Simulation summary

Q: What does optPBE-vdW give for NbVRu4Zn2 (space group P4/mmm) (-0.5% uniaxial strain along [110])?
A: The volume per atom is 14 A^3/atom.

Q: What does r²SCAN give for GeSi7 (space group R-3m)?
A: The average DOS within approximately ±0.2 eV of the Fermi level is 0.415 states/eV per atom.

Task: estimate the GGA-PBEsol result for Fe3Ni5 (space group P4/mmm).
Answer: calculated band gap 0.0 eV

Task: estimate the GLLB-SC result for Pb4H6Cl10Si4 (space group P-1) (at 1.5 GPa).
Answer: electron effective mass m* 0.83 m₀

Task: estimate the HSE result for GaCoF6 (space group R-3) (+0.75% uniaxial strain along [0001]).
Answer: magnetic moment 0.5 μB per atom

Q: What does r²SCAN+rVV10 give for manganese(II) chloride (space group Cmc2_1)?
A: The volume per atom is 22 A^3/atom.

Q: What does PET-MAD-S 1.6 (machine-learned potential) give for Ba2Ca2Au4BiSb3 (space group Cm)?
A: The E_form is -1.0 eV/atom.

Task: estimate the optB88-vdW result for TaZrW2C4 (space group P2/m).
Answer: average DOS within approximately ±0.2 eV of the Fermi level 0.342 states/eV per atom

Task: estimate the PET-OMat-S (machine-learned potential) result for CaLaIrAu (space group Amm2) (remark: without LO-TO splitting).
Answer: highest phonon wavenumber at q = 0 (without LO–TO splitting) 185 cm-1

Q: What does r²SCAN give for Ruddlesden–Popper Sr4Cr3O10 (+0.8% biaxial strain in the (001) plane) (remark: not the ground state)?
A: The magnetic moment is 0.4 μB per atom.

Q: What does GGA-PBEsol give for LiGaC4N4 (space group P-43m)?
A: The crystal density is 1.446 g/cm3, the average nearest-neighbor distance ⟨d_NN⟩ is 1.327 angstrom, the length of lattice vector a is 5.921 angstrom and the Ga-site bond length averaged over the 4 nearest neighbours is 1.947 angstrom.
When it is measured, a = 5.874 Å (powder, quantitative X-ray diffraction).

Task: estimate the r²SCAN+D3(BJ) result for NbMoSe4 (space group P-3m1) (-1% uniaxial strain along [11-20]).
Answer: average DOS within approximately ±0.4 eV of the Fermi level 0.380 states/eV per atom, strain energy per atom 1.143 meV atom⁻¹ and tension-positive uniaxial stress -1.567 GPa

Task: estimate the HSE result for FePt3 (space group P4/mmm).
Answer: magnetic moment 0.0 μB per atom
When FePt3 (disordered fcc, Fm-3m) is measured, the saturation moment per atom is 1 μB (disordered by cold working, low temperature).

Q: What does GGA-PBEsol give for ZnRhCl6 (space group R-3)?
A: The average DOS within approximately ±0.2 eV of the Fermi level is 0.687 states/eV per atom.

Q: What does BEEF-vdW give for NaCaLuH6 (space group P-6)?
A: The electron effective mass m* is 1.10 m₀.

Task: estimate the LDA result for manganese telluride (space group R-3m).
Answer: average DOS within approximately ±0.4 eV of the Fermi level 0.558 states/eV per atom and largest local magnetic moment (spin contribution) 3.814 μ_B
Experiment gives MnTe (NiAs type, P63/mmc) an ordered moment of 5 μB (for Mn).

Task: estimate the GGA-PBEsol result for orthorhombic copper zinc germanium sulfide.
Answer: volume per atom 18 A^3/atom

Q: What does GGA-PBEsol give for Ga4SbSe3 (space group I4/mmm)?
A: The compression modulus is 69 GPa.

Q: What does PET-MAD-S 1.6 (machine-learned potential) give for AgPd2Zn (space group Fm-3m) (started as I4/mmm)?
A: The Poisson's ratio ν_H in the Hill approximation is 0.409.

Task: estimate the GGA-PBEsol result for BaPb4S5 (space group Immm).
Answer: E_form -0.9 eV/atom

Q: What does r²SCAN+rVV10 give for MgMnCoPt (space group P-42m) (+2% biaxial strain in the (100) plane, other dimensions held)?
A: The average DOS within approximately ±0.4 eV of the Fermi level is 0.649 states/eV per atom, the degree of spin polarisation around E_F is -41.83 % and the largest local magnetic moment (spin contribution) is 3.816 μ_B.

Q: What does OFR2 give for Ni5Si (space group Cmmm) (+1.6% biaxial strain in the (001) plane)?
A: The average DOS within approximately ±0.2 eV of the Fermi level is 0.998 states/eV per atom, the degree of spin polarisation around E_F is -40.01 % and the largest local magnetic moment (spin contribution) is 0.290 μ_B.

Task: estimate the SevenNet-l3i5 (machine-learned potential) result for MnFePtNi9 (space group P4mm).
Answer: volume per atom 11 A^3/atom

Task: estimate the PBEsol+DMFT result for Mo3NP (space group Cmcm).
Answer: maximum long-time d-shell magnetic moment in the paramagnetic phase 0.146 μ_B, maximum instantaneous local moment of a d shell 1.763 μ_B and ratio of the quasiparticle effective mass to the band mass 1.168